Formula, Symmetry, System, Method, Remark, Result, experimental value
Na2WO4, No. 227, -, r2SCAN0, -, calculated bandgap energy 8.0 eV, -
orthorhombic Cr3C2, -, -, r2SCAN+D4, in its own antiferromagnetic order, net spin moment 0.0 μ_B/atom, -
empressite (AgTe), -, -, revTPSS, it relaxed far from the starting structure, ΔEf 0.0 eV/atom, -
Pd2Si, P-62m, -, "PET-OMATPES (a learned potential that was trained on r2SCAN), at its own relaxed structure and not DFT's", -, average volume per atom 14 Å^3/atom, volume 13.94 Å³/atom (diffraction)
RbTi2(PO4)3, No. 167, -, revPBE+D3, -, average volume per atom 13 Å^3/atom, "volume 12.97 Å³/atom (295 K, diffraction)"
orthorhombic PrScO3, -, -, vdW-DF3-opt2, -, ΔEf -3.7 eV/atom, -
HoPO4, No. 141, -, B3LYP, the highest polar mode's, TO phonon frequency at Γ 1048 cm⁻¹, -
Fe2As, P4/nmm, -, PBE, -, longitudinal acoustic velocity (vL) 4.80 km/s; transverse elastic wave velocity 2.04 km/s; Debye temperature (ΘD) 291 K, "Debye temperature 296 K (polycrystal, calorimetric, low-temperature specific heat)"
rutile MgF2, -, -, r2SCAN+D3, -, rigidity modulus μ of the isotropic aggregate 55.5 GPa; polycrystalline elastic modulus E 142 GPa; Poisson's ratio of a randomly oriented polycrystal 0.280; second-order elastic constant C11 146 GPa; second-order elastic constant C12 99.4 GPa; second-order elastic constant C13 66.9 GPa, "shear modulus 54.7 GPa (298 K, ultrasonic pulse superposition), Young's modulus 114 GPa (polycrystal, hot-pressed), Poisson's ratio 0.27, C11 140.8 GPa (single crystal, 300 K), C12 88 GPa (single crystal), C13 62 GPa (single crystal)"
Mo3Sb7, Im-3m, -, r2SCAN+D4, -, spin contribution to the Mo magnetic moment 0.00 μB, -
chalcopyrite ZnGeP2, I-42d, -, HSE06, the highest polar mode's, TO phonon frequency at Γ 402 cm⁻¹, -
hexagonal TaSi2, -, -, PBE, -, lattice parameter along the a axis 4.805 angstrom; c 6.598 angstrom, "a = 4.77, c = 6.55 Å"
LaIr3, No. 166, -, revTPSS, -, ΔEf -0.4 eV/atom, -
rock salt CsF, No. 225, -, SCAN, -, lattice parameter along the a axis 5.986 angstrom, "a = 6.05 Å (rock salt, X-ray diffraction)"
Zr3Al, Pm-3m, -, vdW-DF-cx, -, ΔEf -0.3 eV/atom, -
hexagonal TaB2, -, -, PBE, -, lattice parameter along the a axis 3.101 angstrom; c 3.323 angstrom, "a = 3.088 Å (AlB2 type, X-ray diffraction)"
K2Mg(CO3)2, R-3m, -, "PBE+D3, Reuss's bound, as under hydrostatic pressure", -, bulk modulus B 51 GPa, "bulk modulus 57 GPa (single crystal, synchrotron single-crystal XRD in a diamond-anvil cell)"
scheelite-type CaMoO4, -, -, r2SCANh, -, calculated bandgap energy 4.7 eV, "band gap 4.5 eV (tetragonal scheelite, single crystal, optical absorption)"
Cs2Cd3Te4, Ibam, -, r²SCAN, -, calculated Eg (direct) 2.18 eV, band gap 2.45 eV (direct)
CaC2, No. 139, -, PBE, -, average volume per atom 16 Å^3/atom, CaC2 (P-1): volume 16.32 Å³/atom (diffraction)
NiPS3, No. 12, -, r2SCAN+rVV10, -, calculated Eg (direct) 1.64 eV, band gap 1.6 eV
spessartine (Mn3Al2Si3O12), -, -, r²SCAN, -, calculated Eg (direct) 3.64 eV, -
cubic ZnS, -, -, B3LYP, -, optical dielectric constant 5.21, electronic permittivity 5.13 (cubic)
Hg3AsS4Br, P63mc, -, HSE06+D3, -, calculated bandgap energy 2.3 eV, "optical gap 2.43 eV (taken as an indirect gap, at room temperature, from a Tauc plot of absorption, on a single crystal)"
CaTi2O4-type MgCr2O4, -, -, r²SCAN, -, average volume per atom 9 Å^3/atom, MgCr2O4 (Fd-3m): volume 10.33 Å³/atom (diffraction)
KIn(TeO3)2, No. 62, at the r2SCAN geometry, r2SCANh, -, calculated Eg (direct) 4.02 eV, -
orthorhombic PdGe, -, -, HSEsol, -, lattice parameter along the a axis 5.713 angstrom; unit-cell parameter b 3.534 angstrom; c 6.161 angstrom, "a = 5.8, b = 3.5 Å (powder, X-ray diffraction, on the paper's own axes)"
La4FeSb2Se10, No. 57, -, PBEsol, -, lattice parameter along the a axis 15.495 angstrom; unit-cell parameter b 7.815 angstrom; c 13.575 angstrom, "a = 15.596, b = 7.869, c = 13.96 Å (293 K, diffraction, on the paper's own axes)"
Th3Si2, No. 127, -, RPBE, -, average volume per atom 26 Å^3/atom, volume 25.50 Å³/atom (diffraction)
L12 TaRh3, -, -, optB88-vdW, -, lattice parameter along the a axis 3.891 angstrom, a = 3.86 Å
Nb5Si3, No. 140, -, LDA, -, average volume per atom 16 Å^3/atom, volume 15.91 Å³/atom (diffraction)
Cs3Sb2I9, P-3m1, -, r²SCAN, -, average volume per atom 48 Å^3/atom, volume 46.04 Å³/atom (diffraction)